Formula, Symmetry, System, Functional, Remark, Formation energy per atom [eV per atom], measured
Ti2SnBaO7, Imma, -, r2SCAN, -, -2.8, -
NbSnGe2, P-4m2, -, MACE-MPA-0 (machine-learned potential), -, 0.5, -
Co3NiSi4, R3, -, r2SCAN, doubtful: it includes the strain energy of another functional's geometry, -0.5, -
Hg4Mg3S2Se5, R3m, -, PET-OMAD-S (machine-learned potential), -, -0.6, -
NiFe2Mn, C2/m, -, PET-OMat-S (machine-learned potential), -, 0.0, -
Mn2SeTe, C222, -, PBEsol, -, -0.1, -
ScGa3O6, R3, -, PBE, doubtful: it includes the strain energy of another functional's geometry, -2.2, -
WNbAl6, C2/m, -, revPBE, doubtful: it includes the strain energy of another functional's geometry, -0.3, -
NiCu2Al, P2/m, -, PBEsol, -, -0.3, -
Mg7Li, P-6m2, -, PBE, doubtful: it includes the strain energy of another functional's geometry, 0.0, -
Ga3InSb4, I-42m, I-42m ordered phase, PET-OMat-S (machine-learned potential), -, -0.1, -
SbBN2, Pmmn, -, r2SCAN, doubtful: it includes the strain energy of another functional's geometry, 0.2, -
Ga2NP, P3m1, -, PET-OMAD-S (machine-learned potential), -, -0.3, -
Ti5Ge3, P63/mcm, -, PBEsol, -, -0.8, "formation enthalpy -558.4 kJ/mol (powder, 298 K, Knudsen effusion mass spectrometry)"
Al2WTi, Pmmm, -, PBE, -, -0.2, -
Ag4AsF, R-3m, -, MS2, doubtful: it includes the strain energy of another functional's geometry, -0.2, -
AuInCl4, C2/m, -, LDA, -, -0.9, -
Zn2Ru3FeGe2, I4mm, -, MACE-MPA-0 (machine-learned potential), -, -0.1, -
AgCaAs, P63/mmc, -, LDA, -, -0.8, -
PdPtTe4, P21/c, -, r2SCAN, -, -0.3, -
GeBi2Sb2Te7, P3m1, -, LAK, doubtful: it includes the strain energy of another functional's geometry, 0.0, -
ScPb2TaO6, Pmm2, -, PBEsol, -, -2.4, -
NiPtPd2Ge2, P-6m2, -, PET-OMat-S (machine-learned potential), -, -0.4, -
Zr2As3PS12, Pm, -, PBE, -, -0.5, -
ZrHfPb2O6, P4/mmm, -, PBE, doubtful: it includes the strain energy of another functional's geometry, -2.4, -
ZnCd2MgSe4, Amm2, -, LDA, doubtful: it includes the strain energy of another functional's geometry, -0.7, -
Co6HfGe3Si3, P-6m2, -, PET-OMat-S (machine-learned potential), -, -0.5, -
ZnCd3S3Se, Imm2, -, PET-OMat-S (machine-learned potential), -, -0.7, -
Al2RuNb, I-4m2, -, r2SCAN, -, -0.4, -
Ge3Si5C5Sn3, P3m1, -, LDA, doubtful: it includes the strain energy of another functional's geometry, 0.4, -
Fe3Sr2O5, P2/m, -, PBE+U, -, -2.1, -
ScGaInSb3, I4mm, -, PBE, -, -0.2, -